Within DFT-PBEsol, cubic Mg4SiGeO8 (space group #216) is found to have a formation enthalpy of -2.66 eV atom⁻¹.
tetragonal MgAl2GeN4 (space group #121) was studied in PET-MAD-S 1.6 (machine-learned potential), where its lowest optical phonon frequency at Γ (imaginary shown as negative) equals 292.2 cm^-1.
Ga3AlP3As (space group Pmm2) was studied in DD-RSH-CAM, where its theoretical band gap equals 2.14 eV.
Within r²SCAN-L, RhCu2Ga (space group P4/mmm) is found to have a theoretical band gap of 0.00 eV.
Within DFT-PBEsol, trigonal CdSnTeO6 (space group #149) (on the lattice of CdGeTeO6) (remark: without LO-TO splitting) is found to have a highest phonon wavenumber at q = 0 (without LO–TO splitting) of 706 cm^-1.
SiCN2 (space group Pmn21) (+2% biaxial strain in the (001) plane) was studied in DD-r²SCANH, where its theoretical band gap equals 3.42 eV.
hexagonal Zr3AlC2 (space group #194) (on the lattice of Ti3AlC2) was studied in TM, where its theoretical band gap equals 0.00 eV.
orthorhombic AgTaPt2 (space group #25) was studied in MS2, where its near-Fermi-level density of states (DOS, window half-width ≈ 0.2 eV) equals 0.581 states/eV per atom and its average vF equals 5.167 10⁵ m/s.
Within DFT-PBEsol, monoclinic ZrTa2MoSi2 (space group #8) is found to have a K0 of 204 GPa.
tetragonal Cu2VS4 (space group #111) was studied in rVV10, where its formation enthalpy equals -0.60 eV atom⁻¹.
Within DFT (r2SCAN), 6H-SiC (space group #186) (-0.5% biaxial strain in the (10-10) plane) is found to have a lattice parameter c of 15.03 Å, a mass per unit volume of 3.249 g/cc, a mean NN distance of 1.879 Å, a min. Si–1NN distance of 1.878 Å, a d_max from Si to its first coordination shell of 1.886 Å and a strain perpendicular to the (10-10) plane of 0.155 %. When SiC (6H, P63mc) is measured, the density is 3.22 g/cm³ (ceramic, commercial pressure-densified, proprietary additives). When unstrained SiC (6H hexagonal, P63mc) is measured, a = 3.081, c = 15.127 Å (300 K, synchrotron powder XRD).
Within MACE-MPA-0 (machine-learned potential), YCuSe2 (space group R-3m) is found to have a formation enthalpy of -1.14 eV atom⁻¹.
orthorhombic CaMgRh2N2 (space group #69) was studied in MS-PBEl, where its near-Fermi-level density of states (DOS, window half-width ≈ 0.4 eV) equals 0.405 states/eV per atom.
Within TASK, trigonal BaFeSeO6 (space group #149) (on the lattice of BaFeTeO6) (remark: doubtful) is found to have a largest on-site spin moment of 3.686 μB.
trigonal HfPtS4 (space group #164) (+1% biaxial strain in the (0001) plane) was studied in r²SCAN+D3(BJ), where its volume per atom equals 20.8 Å³/atom.
orthorhombic Al2In2PAsSb2 (space group #42) (+1% uniaxial strain along [100]) was studied in HSEsol, where its theoretical minimum direct band gap equals 0.976 eV, its strain energy Es equals 0.754 meV per atom and its tension-positive uniaxial stress equals 0.882 GPa.
Within DFT (r2SCAN), monoclinic IrSnTe (space group #14) (-4.5% biaxial strain in the (001) plane, other dimensions held) is found to have a theoretical band gap of 0.24 eV.
Within DFT-PBEsol, rhombohedral TaW3Mo3Al (space group #146) is found to have a theoretical band gap of 0.00 eV.
rhombohedral MgCN2 (space group #166) (+2.25% shear strain between [11-20] and [1-100]) was studied in hybrid DFT (HSE06), where its theoretical minimum direct band gap equals 5.838 eV, its strain energy Es equals 0.908 meV per atom and its τ equals 1.183 GPa.
Within DFT-PBEsol, KNaMg2As2 (space group P4mm) (remark: doubtful) is found to have a mean clamped-ion dielectric constant of 7.671 and a n_avg (long-wavelength limit, mean over directions) of 2.770.
wurtzite CdO (space group #186) was studied in HISS, where its volume per atom equals 16.0 Å³/atom. In the lab, CdO (Fm-3m) shows a volume of 12.94 Å³/atom (diffraction).
Within OFR2, rhombohedral In4Al3As2Sb5 (space group #160) (remark: doubtful: it includes the strain energy of another functional's geometry) is found to have a formation enthalpy of -0.21 eV atom⁻¹.
Within DFT-PBEsol, cubic Cu3AuIn8 (space group #221) is found to have a volume per atom of 21.2 Å³/atom.
W2IrPt (space group I4/mmm) was studied in DFT-PBEsol, where its Drude plasma frequency for light polarized along c equals 5.384 eV, its orientationally averaged ρλ figure of merit equals 8.667 10⁻¹⁶ Ω m², its ab-plane ρ × λ equals 7.485 10⁻¹⁶ Ω m², its ρλ figure of merit for c-axis transport equals 12.67 10⁻¹⁶ Ω m², its relative energy E_rel (reference: Pmm2 structure) equals 49.61 meV per atom and its νH equals 0.263.
orthorhombic MgCd2Se3 (space group #36) (-2% biaxial strain in the (001) plane) was studied in hybrid DFT (HSE06) (remark: without LO-TO splitting), where its highest phonon wavenumber at q = 0 (without LO–TO splitting) equals 288 cm^-1.
CsRbV2N4 (space group F-43m) was studied in hybrid DFT (HSE06), where its formation enthalpy equals -0.80 eV atom⁻¹.
Within DFT-PBEsol, rhombohedral InAl4Sb4As (space group #160) (remark: without LO-TO splitting) is found to have a highest phonon wavenumber at q = 0 (without LO–TO splitting) of 349 cm^-1.
trigonal SnPt2Se6 (space group #164) (+1% biaxial strain in the (0001) plane) was studied in HSE06+D3(BJ), where its volume per atom equals 21.1 Å³/atom.
Within hybrid DFT (HSE06), ScGe (space group P21/m) is found to have a near-Fermi-level density of states (DOS, window half-width ≈ 0.4 eV) of 0.387 states/eV per atom and a frequency of the highest optical mode at Γ in the computed cell of 272.7 cm^-1.
Within r²SCAN-L, Fr3CsPt2H4 (space group Amm2) is found to have a volume per atom of 27.4 Å³/atom.
tetragonal ErFe2Si2 (space group #139) (-2% biaxial strain in the (001) plane) was studied in hybrid DFT (HSE06), where its theoretical band gap equals 0.00 eV.
Within r²SCAN+rVV10, Ti4ZrS5Se5 (space group P3m1) is found to have a lowest optical phonon frequency at Γ (imaginary shown as negative) of 16.76 cm^-1.